Simulation summary

crystal & space group & case & functional & calculated bandgap [eV] & experiment \\
\hline
cubic Pb$_2$MgTeO$_6$ & - & - & DD-r2SCANH with spin-orbit coupling & 4.48 & - \\
Sn3SbAs2 & P-3m1 & - & r2SCAN+rVV10 & 0.00 & - \\
ScPd$_6$Si$_4$ & P$\bar{6}$m2, no. 187 & - & DFT (r2SCAN) & 0.00 & - \\
HgSnS3 & P21/m & - & HSE06+D3 & 1.34 & - \\
Sr$_2$Ge & Pnma, no. 62 & start: r²SCAN & GW (G0W0@r2SCAN) & 0.88 & - \\
AuTi$_7$(CO$_3$)$_{16}$ & P$\bar{1}$, no. 2 & - & DFT (r2SCAN) & 0.76 & - \\
Bi$_2$OTe$_2$ & P4/nmm, no. 129 & - & hybrid DFT (HSE06) & 0.85 & - \\
ordered SbTe$_{0.5}$S$_{2.5}$ & Cmcm, no. 63 & - & hybrid DFT (HSE06) & 0.74 & - \\
RbBS2 & R-3c & - & hybrid DFT (HSE06) & 3.83 & - \\
SnSe3 & Cmcm & - & hybrid DFT (HSE06) & 0.00 & - \\
Nb$_3$VTe$_8$ & P$\bar{6}$m2, no. 187 & - & r2SCAN+rVV10 & 0.00 & - \\
La$_7$TeI$_{12}$ & R$\bar{3}$, no. 148 & - & r2SCAN+rVV10 & 0.00 & - \\
ZrAl$_{31}$Bi$_{16}$Sb$_{16}$ & C2, no. 5 & - & hybrid DFT (HSE06) & 0.79 & - \\
baddeleyite (ZrO$_2$) & - & - & hybrid DFT (HSE06) & 5.21 & band gap = 5.5 eV \\
Ruddlesden–Popper Sr$_4$Ti$_3$O$_{10}$ & - & - & r2SCANh & 3.12 & Sr4Ti3O10 (I4/mmm): band gap = 3.39 eV (film, 49.3 nm, in the basal plane, ellipsometry and reflectivity) \\
GeSeS & P2$_1$/c, no. 14 & - & HSE06+D3 & 2.72 & - \\
Ti$_7$Sn$_4$ & Pm, no. 6 & - & DFT (r2SCAN) & 0.00 & - \\
Ba17Cr12SnS36 & P1 & - & hybrid DFT (HSE06) & 1.65 & - \\
Ag2HgSnTe4 & I-42m & - & HSE06+D3 & 0.38 & - \\
ordered GaSe$_{0.5}$S$_{0.5}$ & Pnma, no. 62 & - & HSE06+D3 & 1.96 & - \\
InAsS3 & Cmc21 & - & DD-RSH-CAM with spin-orbit coupling & 1.53 & - \\
ordered Mg$_{0.5}$Cd$_{0.5}$Se & P$\bar{4}$m2, no. 115 & - & DFT (r2SCAN) & 1.79 & - \\
Ca2FeIr5B2 & P4/mbm & - & DFT (r2SCAN) & 0.00 & - \\
Ca$_2$PN$_3$ & Cmce, no. 64 & - & hybrid DFT (HSE06) & 3.90 & - \\